- LiSrAlF6 (P-31c): r2SCAN+D4 shear modulus of a randomly oriented polycrystal 32.3 GPa, polycrystalline Young's modulus E 83.5 GPa, Poisson's ratio of a randomly oriented polycrystal 0.293, C11 108 GPa, C12 41.7 GPa, C13 50.0 GPa; vs experiment: Young's modulus = 109 GPa (trigonal, 300 K)
- Re<sub>2</sub>P (Pnma, #62): PBE0 shear modulus of a randomly oriented polycrystal 220 GPa, polycrystalline Young's modulus E 543 GPa, Poisson's ratio of a randomly oriented polycrystal 0.235, C11 746 GPa, C12 212 GPa, C13 217 GPa
- filled skutterudite LaRu<sub>4</sub>Sb<sub>12</sub>: r2SCAN+rVV10 shear modulus of a randomly oriented polycrystal 57.7 GPa, polycrystalline Young's modulus E 147 GPa, Poisson's ratio of a randomly oriented polycrystal 0.274, C11 216 GPa, C12 54.4 GPa, C13 54.4 GPa; vs experiment: C11 = 167.6 GPa (single crystal, 77 K, ultrasound)
- C15 CaAl2 (Fd-3m): PBE0 shear modulus of a randomly oriented polycrystal 41.3 GPa, polycrystalline Young's modulus E 101 GPa, Poisson's ratio of a randomly oriented polycrystal 0.218, C11 121 GPa, C12 28.5 GPa, C13 28.5 GPa; vs experiment: Young's modulus = 85.5 GPa (nanoindentation), C11 = 97 GPa